DFT results

1. Cu<sub>6</sub>SnSb (Fm-3m, No. 225): PBEsol E<sub>f</sub> 0.1 eV per atom
2. V<sub>2</sub>AlO (P6<sub>3</sub>/mmc, No. 194): PBEsol+DMFT highest long-lived on-site d-electron moment in the paramagnetic (PM) phase 0.425 Bohr magnetons, largest instantaneous d-shell moment m<sub>inst</sub> 1.873 Bohr magnetons, mass enhancement m*/m 1.628
3. SnSi<sub>2</sub>Ge<sub>3</sub> (P3m1, No. 156), -0.5% biaxial strain in the (0001) plane: AM05 mean atomic volume 24 Å3/atom
4. SnTi<sub>2</sub>Se<sub>6</sub> (R-3, No. 148): rVV10 bulk modulus K 38 GPa
5. Ta<sub>2</sub>CO (P-3m1, No. 164): LDA E<sub>f</sub> -1.1 eV per atom
6. Hf3SnO8 (I-42m), +1.2% biaxial strain in the (001) plane: r2SCAN+D3(BJ)-ATM mean atomic volume 11 Å3/atom
7. AlN (Fm-3m): vdW-DF3-opt1 mean atomic volume 8 Å3/atom [measured: AlN (P63mc): volume = 10.43 Å³/atom (diffraction)]
8. Sr2SiO4 (P21/m): PBEsol Debye temperature from elastic constants 335.1 K
9. K<sub>2</sub>SrIn (P4/mmm, No. 123): PET-OMat-S (machine-learned potential) E<sub>f</sub> 0.1 eV per atom
10. Hf<sub>4</sub>Ta<sub>3</sub>WSi<sub>4</sub> (I-42m, No. 121): PET-OMat-S (machine-learned potential) E<sub>f</sub> -0.6 eV per atom
11. VMoNbC<sub>3</sub> (Imm2, No. 44): PBEsol mean atomic volume 10 Å3/atom
12. AlB2 (P6/mmm): HSE03 near-Fermi-level density of states (DOS, window half-width ≈ 0.4 eV) 0.111 states/eV per atom
13. Ti<sub>6</sub>C (P-31m, No. 162), on the lattice of Ti6N: PBEsol (remark: without LO-TO splitting) highest optical phonon frequency at Γ 629 1/cm
14. trigonal BaSi<sub>2</sub> (P-3m1, No. 164), +2.4% uniaxial strain along [0001]: OFR2 near-Fermi-level density of states (DOS, window half-width ≈ 0.2 eV) 0.271 states/eV per atom, mean magnitude of the group velocity on the Fermi surface 5.353 10⁵ m/s, strain energy 2.363 meV per atom, uniaxial stress (tension positive) 1.630 GPa
15. Ni<sub>3</sub>Pb (Pm-3m, No. 221): EAM (force field) mean atomic volume 16 Å3/atom
16. In<sub>3</sub>BP<sub>3</sub>As (Cm, No. 8): r2SCAN lowest zone-center optical phonon frequency (negative if imaginary) -41.72 1/cm